Calculated properties

Task: estimate the DFT (PBE) result for NaCl-type NaBr.
Answer: volume 27.5 Å³/atom
In experiments on it, the volume is 26.65 Å³/atom (305 K, diffraction).

Q: What does DFT (PBE) give for ordered Sr$_{0.5}$Ba$_{0.5}$TiO$_3$ (P4/mmm)?
A: The volume is 12.6 Å³/atom.

Q: What does SevenNet-l3i5 (machine-learned potential) give for WCrO4 (Cmmm) (remark: doubtful: it relaxed to a cell whose proportions differ from the given one's by over 8%)?
A: The volume is 11.3 Å³/atom.

Task: estimate the rev-vdW-DF2 result for TaMo$_3$S$_4$Se$_4$ (P3m1) (ε$_{biax}$ = +1% in the (0001) plane).
Answer: volume 19.8 Å³/atom

Q: What does DFT (PBEsol) give for δ-NbH$_2$?
A: The volume is 7.7 Å³/atom.
In experiments on it, the volume is 7.92 Å³/atom (diffraction).

Task: estimate the MACE-MPA-0+D3(BJ) (machine-learned potential) result for Mg$_2$ScGa$_3$O$_8$ (magnesium scandium gallium oxide) (Cm) (ε$_{biax}$ = -0.75% in the (001) plane).
Answer: volume 11.0 Å³/atom

Task: estimate the GFN1-xTB (tight binding) result for ordered Ge$_{0.75}$Sn$_{0.25}$ (P$\bar{3}$m1) (ε$_{biax}$ = +1.6% in the (0001) plane).
Answer: volume 26.8 Å³/atom

Task: estimate the DFT (PBE) result for RhAuCu$_2$Zn$_4$ intermetallic (Pmmm).
Answer: volume 14.1 Å³/atom

Task: estimate the MACE-MPA-0 (machine-learned potential) result for ordered GdGa$_{0.5}$Al$_{0.5}$O$_3$ (R3).
Answer: volume 12.2 Å³/atom

Task: estimate the r2SCAN meta-GGA result for Ba$_3$SrTa$_2$O$_9$ (barium strontium tantalum oxide) (P6$_3$/mmc).
Answer: volume 16.7 Å³/atom
Experimentally, it has a volume of 16.34 Å³/atom (diffraction).

Q: What does SevenNet-0+D3(BJ) (machine-learned potential) give for ZnSnO2 (Imma)?
A: The volume is 16.0 Å³/atom.

Q: What does DFT-LDA give for Ti$_3$Cu$_2$Al intermetallic (Pmmn) (uniaxial strain ε = +2.4% along [010])?
A: The volume is 14.2 Å³/atom.

Q: What does BLYP give for ordered W$_{0.5}$Mo$_{0.5}$O$_3$ (P4mm)?
A: The volume is 14.8 Å³/atom.

Task: estimate the PBE+D3(BJ) result for hexagonal La$_2$O$_3$ (P$\bar{3}$m1) (uniaxial strain ε = -2% along [0001]).
Answer: volume 16.2 Å³/atom
Experimentally, unstrained La2O3 (Ia-3) has a volume of 18.62 Å³/atom (diffraction).

Q: What does PET-OMAD-S (machine-learned potential) give for InBP$_2$ (P3m1)?
A: The volume is 17.6 Å³/atom.

Q: What does SevenNet-0 (machine-learned potential) give for Si2GeO6 (C2) (+0.5% uniaxial strain along [010])?
A: The volume is 13.8 Å³/atom.

Task: estimate the optB88-vdW result for 3R-MoTe2 (R3m).
Answer: volume 26.3 Å³/atom
Experimentally, MoTe2 (P63/mmc) has a volume of 24.96 Å³/atom (diffraction).

Q: What does DFT-LDA give for fluorite SiO$_2$?
A: The volume is 7.7 Å³/atom.
In the lab, SiO2 (P3121) shows a volume of 12.62 Å³/atom (diffraction).

Task: estimate the MACE-MPA-0 (machine-learned potential) result for YGa$_2$ intermetallic (P6/mmm) (uniaxial strain ε = +3% along [0001]).
Answer: volume 21.5 Å³/atom
In the lab, unstrained YGa2 (P6/mmm) shows a volume of 21.05 Å³/atom (diffraction).

Q: What does PBE+D3(BJ) give for Ga$_2$AlP$_2$N (P3m1) (ε$_{biax}$ = -1% in the (11$\bar{2}$0) plane)?
A: The volume is 17.2 Å³/atom.

Q: What does DFT (PBE) give for rock-salt HgS (P = 8 GPa)?
A: The volume is 19.7 Å³/atom.
When HgS (F-43m) at ambient pressure is measured, the volume is 25.05 Å³/atom (diffraction).

Q: What does rigid-ion Morse (force field) give for rhombohedral BaTiO$_3$ (ε$_{biax}$ = +1.6% in the (10$\bar{1}$0) plane) (remark: doubtful)?
A: The volume is 13.1 Å³/atom.
Measurements on unstrained BaTiO3 (R3m) find a volume of 12.84 Å³/atom (diffraction).

Task: estimate the DFT (PBE) result for WNiAl2 (Fm-3m).
Answer: volume 13.9 Å³/atom

Q: What does rev-vdW-DF2 give for InCuNiSn (Pmn21)?
A: The volume is 17.5 Å³/atom.